Simulation summary

Within PBEsol+DMFT at 600 K with no U on the anions, paramagnetic, wurtzite cobaltous oxide in #186 (double counting: following, bands: pbesol, kelvin: 600) is found to have a paramagnetic DMFT band gap of 1.17 eV, a maximum persistent local moment μ_loc (one Cartesian component, paramagnetic DMFT) of 2.80 μB and a largest DMFT instantaneous on-site magnetic moment (z component) of 2.83 μB.
NaFeTi3O8 in #8 was studied in hybrid DFT (HSE06), where its net magnetization equals 0.00 μB/atom.
Within DFT (r2SCAN), TiGeSi in Cmcm is found to have a shear modulus G of 94.7 GPa and a modulus of elasticity in tension of 227 GPa.
Within DFT (r2SCAN), the Dy4NiTl (331) surface in #216 (non-spin-polarized) is found to have a surface energy of 1.15 J/m².
In experiments on Si3N4 (P63/m), the volume is 10.39 Å³/atom (200 K, diffraction). Within DFT (r2SCAN), beta-trisilicon tetranitride in #176 is found to have an average volume per atom of 10.4 Å³ per atom.
HoNiAl in #189 was studied in DFT (r2SCAN), where its average volume per atom equals 17.6 Å³ per atom.
YScO3 in Pnma was studied in hybrid DFT (HSE06), where its net magnetization equals 0.00 μB/atom.
CaTiAs2 in #166 was studied in the RPA on formation and cohesion (on r2SCAN's orbitals) (remark: from hcp Ti and grey As), where its formation energy from exact exchange plus RPA correlation (EXX+RPA) equals -1.04 eV/atom.
Experimentally, SiC (hexagonal, P63mc) has a mean surface energy of 3 J/m². the 8H-carborundum (0001) surface was studied in DFT (r2SCAN) (remark: may be polar), where its surface energy equals 4.27 J/m².
As measured, CsSb (P212121) has a density of 4.58 g/cm³ (X-ray). Within DFT (r2SCAN), α-cesium monoantimonide in #19 is found to have a mass density of 4.38 g/cm³, an energy relative to the most stable decomposition products of -38 meV atom⁻¹ and an atomization energy per atom of 2.23 eV/atom.
spinel MnFe2O4 in Fd-3m (element: Fe) was studied in PBEsol+U+V (U and V by linear response), where its maximum atomic moment m_max within PBEsol+U+V equals 3.99 μB.
The (100) surface of Zr3NbC4 in Pm-3m was studied in DFT (r2SCAN), where its surface energy equals 1.60 J/m².
Within DFT (r2SCAN), Na2MgSnSe4 in #82 is found to have an average volume per atom of 29.4 Å³ per atom.
Nb5Pd4P4 in I4/m was studied in DFT (PBEsol), where its net magnetization equals 0.00 μB/atom.
Y3VO6 in Ia-3 was studied in r2SCAN+U, where its enthalpy of formation equals -3.53 eV/atom.
Experiment gives Sr2CuF6 (P-4b2) a density of 4.36 g/cm³ (X-ray density, X-ray powder diffraction). Sr2CuF6 in #64 was studied in r2SCAN+U, where its mass density equals 4.37 g/cm³ and its energy relative to the most stable decomposition products equals 3 meV atom⁻¹.
Within DFT (r2SCAN), Ni7Si in #225 is found to have a first-stage gravimetric S uptake capacity of 19.5 %.
SrRu3O9 in #11 (double counting: following, kelvin: 600) was studied in r2SCAN+DMFT at 600 K, paramagnetic, where its paramagnetic DMFT band gap equals 0.0 eV.
the CaAuSb (10-13) surface in #194 was studied in r2SCAN+rVV10, where its work function Φ equals 3.29 eV.
the chalcopyrite cadmium germanium diarsenide (102) surface in #122 was studied in DFT (r2SCAN), where its surface energy equals 0.59 J/m².
the FeNiSi (100) surface in #62 was studied in DFT (r2SCAN), where its work function Φ equals 4.16 eV.
Within G0W0 with the Bethe-Salpeter equation (from r2SCAN), NaAgF4 in #140 is found to have a calculated optical energy gap from BSE on top of G0W0 of 1.85 eV, a lowest G₀W₀-BSE excitation energy at Q = 0 of 1.92 eV and a first singlet exciton binding energy using G0W0 levels of 3.30 eV.
beta-KSiH3 in Pnma (compare: mixture) was studied in BEEF-vdW against the same mixture relaxed again (remark: relaxed again to a volume 9% larger than its try's), where its BEEF-vdW energy relative to the mixture of competing phases equals 14 meV atom⁻¹.
Within DFT (r2SCAN), W4MoO12 in #12 is found to have a calculated electronic band gap of 0.00 eV.